First-principles data

Calculations on KLaRu2O6 (P4/mmm) (+4.5% [100]/[001] shear strain) with MACE-MPA-0 (machine-learned potential) yield a strain energy of 4.937 meV per atom and a shear stress σs of 2.746 GPa.
Calculations on TaTiSi2 (Cmmm) (+1.6% biaxial strain in the (010) plane) with DFT (LDA) yield an average volume per atom of 14.8 Å³ per atom.
With DFT-PBEsol, we obtain for PbSiGe2 (P-4m2) a lowest zone-center optical phonon frequency (negative if imaginary) of 50.10 cm-1.
With DFT-PBE, we obtain for 2H-SiC ((0001) biaxial strain, ε∥ = +1.5%, ε⊥ = 0) (remark: without LO-TO splitting) a highest optical phonon frequency at Γ of 796 cm-1. As measured, unstrained SiC (3-layer polytype, F-43m) has a highest zone-centre phonon of 795 cm⁻¹ (Raman).
Calculations on tetragonal PbTiO3 with DFT-PBEsol yield an average volume per atom of 12.6 Å³ per atom. As measured, PbTiO3 (P4mm) has a volume of 12.66 Å³/atom (90 K, diffraction).
Calculations on PbZnSSe (P4/mmm) with MACE-MPA-0 (machine-learned potential) (remark: without LO-TO splitting) yield a highest optical phonon frequency at Γ of 164 cm-1.
With revPBE+D3(BJ), we obtain for an ultrathin sheet of KSbSeTe an E_f of -0.47 eV/atom.
With DFT-PBE, we obtain for SrPbZrTiO6 (Pmm2) (-1.5% strain applied along the [001] axis) a hole effective mass (harmonic mean over directions) of 0.590 mₑ, a strain energy of 0.830 meV per atom and a σ_uniaxial (tensile > 0) of -1.151 GPa.